Computed values

α-calcium hydride, substitutional Y impurity at the Ca site (Y_Ca) by r²SCAN with HSE06 band edges → transition level ε(+1/0) measured from the VBM 3.79 eV, transition level ε(+1/0) measured down from the CBM 0.26 eV
Ba2MgBi2 (Cmc21, no. 36), Ba self-interstitial (Ba_i) by HSE (remark: further charges may be stable) → transition level ε(+2/+1) measured from the VBM 0.92 eV, transition level ε(+2/+1) measured down from the CBM 0.03 eV, transition level ε(+1/0) measured from the VBM 0.95 eV, transition level ε(+1/0) measured down from the CBM 0.00 eV
Ba6ZnAl (001) surface (I4/mmm, no. 139), Ba termination above Ba by r²SCAN → electron work function 2.5 eV
hafnia (Pca21, no. 29), O self-interstitial (O_i) by PBE0 → metastable transition level ε(+1/0) measured from the VBM 1.16 eV, metastable transition level ε(0/−1) measured from the VBM 3.29 eV, metastable transition level ε(−1/−2) measured from the VBM 2.22 eV
cubic zirconium dioxide by r²SCAN → average volume per atom 11 A^3/atom [experiment: volume 10.99 Å³/atom (diffraction)]
Mg3NiO4 (Pm-3m), (310) surface, ending in half a plane of Mg2O2 over MgO (out of MgNiO2) and Mg2O2, from the bulk band edges by r²SCAN+U → electron affinity 1.3 eV
beta-magnesium sulfate (100) surface, half a plane of Mg termination above 3 O by r²SCAN → surface energy 1.0 J m⁻²
SrCaMo2O8 (101) surface (I-4m2, no. 119), O termination above MoO and 2 O and, on the other side, O termination above Mo, O and 2 O by r²SCAN → surface energy γ̄ (mean of top and bottom surfaces) 0.63 J m⁻², filled surface-state level above E_v 0.94 eV, mean direction-averaged surface stress (tensile positive) 0.3 N/m
rutile-type ruthenium(IV) oxide, isolated Si solute atom by r²SCAN (remark: it replaces Ru) → solution energy at the solubility limit 1.30 eV, volume change ΔV -8.1 Å³ per solute atom
Pb3ZrTi2O9 (010) surface (Pmm2, no. 25), ZrO2 termination above PbO, from the bulk band edges by HSE → VBM depth below vacuum 5.6 eV
Mg2AsN3 (Cmc21, no. 36), substitutional Si impurity at the As site (Si_As) by r²SCAN with HSE06 band edges (remark: further charges may be stable) → transition level ε(0/−1) measured from the VBM 1.20 eV, transition level ε(0/−1) measured down from the CBM 2.90 eV
indium manganite (10-10) surface (P63cm, no. 185), O termination above MnInO, O and MnInO3 by r²SCAN+U → site-projected magnetic moment of the outermost Mn atoms 3.21 μ_B